DFT (LDA) run on CdTlI3 (Cmcm, #63), on the lattice of TlGeI3 finished: calculated direct gap E_g,dir = 2.017 eV
DFT (LDA) run on Co2LaAs2 (I4/mmm, #139), -1.5% biaxial strain in the (001) plane (remark: doubtful: it includes the strain energy of another functional's geometry) finished: E_strain = -3.207 meV per atom
PBE0 run on Ge3Sn3N8 (P-6, #174) finished: calculated VBM–CBM gap = 2.55 eV
WC run on YInSc2N4 (P2/m, #10) finished: directionally averaged hole effective mass (harmonic mean) = 0.405 m_e
PBE+U run on MnCu4F7 (F-43m, #216) finished: enthalpy of formation = -1.76 eV/atom
rev-vdW-DF2 run on alpha-Sn finished: DOS within ~0.2 eV of E_F = 0.089 states/eV per atom, VRH shear modulus G = 19.42 GPa, E_VRH = 48.78 GPa, elastic stiffness constant C11 = 51.74 GPa, elastic stiffness constant C12 = 24.10 GPa, elastic stiffness constant C44 = 24.39 GPa; vs experiment: C11 69 GPa (semiconducting form), C12 29.3 GPa (gray tin), C44 36.2 GPa (semiconducting form); Sn (I41/amd): shear modulus 17.2 GPa, Young's modulus 55 GPa (298 K)
DFT (LDA) run on Si2C3 (I-4m2, #119), -1.2% uniaxial strain along [001] finished: electron effective mass = 0.37 m_e
EAM (force field) run on Co5Ni (P2/m), -0.75% biaxial strain in the (001) plane finished: atomic volume = 11.4 A^3/atom
DFT (LDA) run on Ge2Bi2S5, free-standing 2D crystal finished: electron affinity (EA) = 5.20 eV
SevenNet-l3i5+D3(BJ) (machine-learned potential) run on corundum-type In2O3 (R-3c, #167) finished: enthalpy of formation = -1.64 eV/atom; vs experiment: formation enthalpy -925.92 kJ/mol (α, 298 K)
MACE-MPA-0 (machine-learned potential) run on ZnMgO2 (Pmn2_1, #31), -2% uniaxial strain along [010] finished: lowest optical-branch frequency at the BZ center (negative for an imaginary mode) = 107.5 cm⁻¹
DFT-PBE run on Sn2CTe6 (C222, #21), at 3 GPa finished: atomic volume = 39.0 A^3/atom
DFT-PBE run on Ni2La2I (P-6m2, #187), -2.25% biaxial strain in the (11-20) plane finished: atomic volume = 26.2 A^3/atom
GLLB-SC run on Al2PSb (R3m, #160), -1.5% biaxial strain in the (10-10) plane finished: calculated VBM–CBM gap = 0.91 eV
DFT-HSE06 run on HfSiC2 (P3m1), -1% biaxial strain in the (11-20) plane finished: calculated VBM–CBM gap = 1.55 eV
DFT-PBEsol run on WZnO4, free-standing 2D crystal, -1% biaxial strain in its plane finished: calculated VBM–CBM gap = 3.57 eV
GFN1-xTB (tight binding) run on Ni8GeSi3 (Imm2, #44), at 2 GPa finished: atomic volume = 12.4 A^3/atom
GW (G0W0@PBEsol) run on ZnMg3O4 (Pm-3m, #221), +0.75% shear strain between [001] and [110] finished: calculated direct gap E_g,dir = 5.509 eV
HSE06@PBE run on SiO2 (P6422) finished: calculated direct gap E_g,dir = 7.639 eV; vs experiment: SiO2 (P42/mnm): optical gap 8.75 eV (single crystal, 290 K, optical absorption threshold)
DFT (LDA) run on PbSiGe2 (P-4m2, #115), -1.2% uniaxial strain along [100] finished: atomic volume = 24.3 A^3/atom
PET-MAD-S 1.6+D3(BJ) (machine-learned potential) run on ScInN2 (R-3m), at 4 GPa finished: atomic volume = 11.5 A^3/atom
SevenNet-0+D3(BJ) (machine-learned potential) run on ScSb3Se3Te3 (R3m, #160) finished: enthalpy of formation = -0.56 eV/atom
PET-OMat-S (machine-learned potential) run on Al2InGa3N6 (P31m) finished: lowest optical-branch frequency at the BZ center (negative for an imaginary mode) = 134.3 cm⁻¹
GFN1-xTB (tight binding) run on Ga3PAs2 (P3m1, #156) finished: atomic volume = 23.5 A^3/atom
SevenNet-l3i5 (machine-learned potential) run on Ti2PbBaO6 (P4/mmm, #123) finished: atomic volume = 12.8 A^3/atom
PBE+D3 run on RbGa3 (I-4m2) finished: calculated VBM–CBM gap = 0.18 eV
PET-OMAD-S (machine-learned potential) run on L12 NbZn3 (Pm-3m) finished: bulk modulus B = 133 GPa
MACE-MPA-0 (machine-learned potential) run on InScO3 (Pm-3m, #221) finished: enthalpy of formation = -2.00 eV/atom
HSE06@PBE run on Ge2STe (Cm, #8), at 2 GPa finished: calculated direct gap E_g,dir = 0.747 eV
PET-OMat-S (machine-learned potential) run on InB4Sb5 (R3m, #160) (remark: doubtful: it includes the strain energy of another functional's geometry) finished: enthalpy of formation = 0.39 eV/atom
optB88-vdW run on delta1-MoN finished: DOS within ~0.2 eV of E_F = 0.572 states/eV per atom, Fermi velocity averaged over the Fermi surface = 5.999 10⁵ m/s, structural energy difference relative to the P63mc form = 96.85 meV per atom
PET-OMat-S (machine-learned potential) run on GaAlAsSb (R3m) (remark: without LO-TO splitting) finished: highest optical phonon frequency at Γ = 345 cm⁻¹